Computed values

We ran HSE on MgGaAs (space group C2) and found that its calculated VBM–CBM gap is 0.47 eV. Experiment gives SnSeS (alloy, P-3m1) a band gap of 1.59 eV (nanostructure, diffuse reflectance). We ran HSE06+D3(BJ) on SnSeS (space group Pc) and found that its calculated VBM–CBM gap is 2.33 eV. When trigonal C1 Hf2 N2 V1 (space group P3m1) is calculated with r²SCAN, the calculated VBM–CBM gap is 0.00 eV. We ran HSE on tetragonal In4 Sn1 (space group P4/nbm) and found that its calculated VBM–CBM gap is 0.00 eV. When the (010) surface of Ca5ZnO6 (space group C2/m) (5.0 Å film) is calculated with HSE, the calculated VBM–CBM gap is 2.18 eV. We ran HSE on the (100) surface of Ag4Zn5 (space group I4/mmm) (12.4 Å film) and found that its calculated VBM–CBM gap is 0.00 eV. When Bi1 O3 Y1 (defective fluorite-type cubic, Fm-3m) is measured, the smallest direct gap is 3.6 eV (film, spectroscopic ellipsometry and optical transmission). We ran MS1 on rhombohedral Bi1 O3 Y1(0001) surface (space group R-3) (19.7 Å film) and found that its calculated VBM–CBM gap is 2.88 eV. When inverse Heusler Fe2CoAl(110) surface (6.0 Å film) is calculated with HSE, the calculated VBM–CBM gap is 0.00 eV. When tetragonal Ni3 Rh1(100) surface (space group I4/mmm) (5.3 Å film) is calculated with HSEsol, the calculated VBM–CBM gap is 0.00 eV. We ran HSE on trigonal Cl6 Cr2 In1(11-20) surface (space group P-31m) (12.4 Å film) and found that its calculated VBM–CBM gap is 1.47 eV. We ran r2SCAN+D3(BJ) on a sheet of GeSeTe (space group P3m1) (2 layers) and found that its calculated VBM–CBM gap is 0.00 eV. We ran GGA-PBEsol on orthorhombic In1 Zr5 (space group Cmmm) and found that its calculated VBM–CBM gap is 0.00 eV. We ran HSEsol on a (110) film of PdCuZnAl (about 11 Å thick, with In for the outermost Al) and found that its calculated VBM–CBM gap is 0.00 eV. In the lab, Mn (phase not stated) shows a band gap of 0 eV (a metal, no gap). We ran r²SCAN on hexagonal Mn (space group P6/mmm) and found that its calculated VBM–CBM gap is 0.00 eV. We ran HISS on orthorhombic Ni3 Sr2 (space group Immm) and found that its calculated VBM–CBM gap is 0.00 eV. We ran DFT-LDA on monoclinic S2 Te1 Zr1 (space group Pm) and found that its calculated VBM–CBM gap is 0.00 eV. When the (010) surface of Pt2B (space group Pnnm) (11.2 Å film) is calculated with HSE, the calculated VBM–CBM gap is 0.00 eV. When tetragonal Li1 S2 Y1 (space group I41/amd) is calculated with DFT-LDA, the calculated VBM–CBM gap is 1.82 eV. We ran r²SCAN on tetragonal In4 Sc1 Y3(110) surface (space group P4/mmm) (10.3 Å film) and found that its calculated VBM–CBM gap is 0.00 eV. When a (010) thin film of Cs2 Se1 (about 10 Å thick) is calculated with GGA-PBEsol, the calculated VBM–CBM gap is 1.69 eV. When an isolated sheet of orthorhombic ordered SnS0.5Se1.5 (space group Pmn21) (2 layers) is calculated with HSEsol, the calculated VBM–CBM gap is 1.40 eV. When orthorhombic Ge2 Ni1 Sr1 Zn1 (space group F222) is calculated with HSE, the calculated VBM–CBM gap is 0.00 eV. When Ru2PtGa3 (space group P4/mmm) is calculated with HSE, the calculated VBM–CBM gap is 0.00 eV. We ran GGA-PBEsol on monoclinic Au1 Ca2 Pt1(010) surface (space group P21/m) (8.8 Å film) and found that its calculated VBM–CBM gap is 0.00 eV. When monoclinic Mo9 W2(001) surface (space group C2/m) (10.9 Å film) is calculated with DFT-LDA, the calculated VBM–CBM gap is 0.00 eV. When orthorhombic ordered In0.6Al0.4Sb(100) surface (space group Imm2) (9.0 Å film) is calculated with HSEsol, the calculated VBM–CBM gap is 1.27 eV. We ran GGA-PBEsol on tetragonal Hf1 Sb2(101) surface (space group I4/mcm) (9.0 Å film) and found that its calculated VBM–CBM gap is 0.00 eV. When tetragonal Ag1 Cl7 Cs2(010) surface (space group I4/mmm) (11.3 Å film) is calculated with r²SCAN, the calculated VBM–CBM gap is 0.92 eV. We ran r²SCAN on monoclinic Fe5 Rh1(100) surface (space group C2/m) (4.3 Å film) and found that its calculated VBM–CBM gap is 0.00 eV. In experiments on RuAl2 (Fddd), the band gap is 0.3 eV (polycrystal, 95% dense, Arrhenius fit of resistivity above 500 K). When TiSi2-type RuAl2 is calculated with optB88-vdW (remark: doubtful: the gap is so narrow that the bands may be crossed or inverted), the calculated VBM–CBM gap is 0.10 eV. We ran SCAN on Pd5AuSb (space group P4/mmm) and found that its calculated VBM–CBM gap is 0.00 eV. In the lab, bulk Al1 Co1 (Pm-3m) shows a band gap of 0 eV (metallic, no gap). We ran GGA-PBEsol on cubic Al1 Co1(001) surface (space group P213) (9.1 Å film) and found that its calculated VBM–CBM gap is 0.00 eV.